DFT results

PBEsol gives hcp rhenium an isotropic shear modulus of 189 GPa, an isotropic Young's modulus of 489 GPa, an isotropic Poisson's ratio of 0.293, an elastic constant C11 of 657 GPa, an elastic constant C12 of 291 GPa and an elastic constant C13 of 232 GPa. As measured, Re (P63/mmc) has a shear modulus of 180 GPa (polycrystal), a Young's modulus of 460 GPa (hcp, 293 K), a Poisson's ratio of 0.286 (hcp (A3)), a C11 of 618.2 GPa (hexagonal, single crystal, 298 K), a C12 of 270 GPa (single crystal, 300 K) and a C13 of 206 GPa (single crystal, 298 K).

G0W0 and the Bethe-Salpeter equation, for the lowest exciton, which may be dark or indirect predicts that Ba5O15Ta4 (P-3m1) (on the r2SCAN structure) has a theoretical optical gap of 4.53 eV. In the lab, Ba5O15Ta4 (P-3m1) shows a band gap of 3.98 eV (powder, UV-vis diffuse reflectance).

r²SCAN0 gives potassium triniobate (KNb3O8) (Cmcm) a formation energy of -2.88 eV/atom.

r²SCAN+D4 gives cesium bismuth telluride (CsBi4Te6) (C2/m) a volume of 37.5 Å³/atom. As measured, it has a volume of 36.49 Å³/atom (293 K, diffraction).

r2SCAN gives inverse perovskite lithium barium fluoride a static dielectric constant of 13.0. In experiments on LiBaF3 (Pm-3m), the static permittivity is 11.71 (cubic).

vdW-DF3-opt2 predicts that sodium iodide (NaI) (Fm-3m) has a volume of 32.9 Å³/atom. In the lab, it shows a volume of 33.90 Å³/atom (diffraction).

vdW-DF3-opt2 predicts that zirconium trichloride (ZrCl3) (P63/mcm) has a lattice constant a of 6.301 Å and a lattice constant c of 6.019 Å. Experimentally, it has a = 6.36 Å (β-TiCl3 type, X-ray diffraction).

SCAN predicts that MnPd2Sn (Fm-3m) has a volume of 16.1 Å³/atom. In experiments on MnPd2Sn (Fm-3m), the volume is 16.25 Å³/atom (diffraction).

rev-vdW-DF2 gives YCd4O(BO3)3 (Cm) a lattice constant a of 7.948 Å, a lattice constant b of 15.782 Å, a lattice constant c of 3.497 Å and a cell angle β of 99.76 degrees.

SCAN gives Ta4AlC3 (P63/mmc) a formation energy of -0.51 eV/atom.

r²SCAN+rVV10 gives δ3-molybdenum mononitride an elastic constant C33 of 768 GPa, an elastic constant C44 of 263 GPa and an elastic constant C66 of 154 GPa.

AM05 gives FeRh2Sn (I4/mmm) a volume of 14.5 Å³/atom.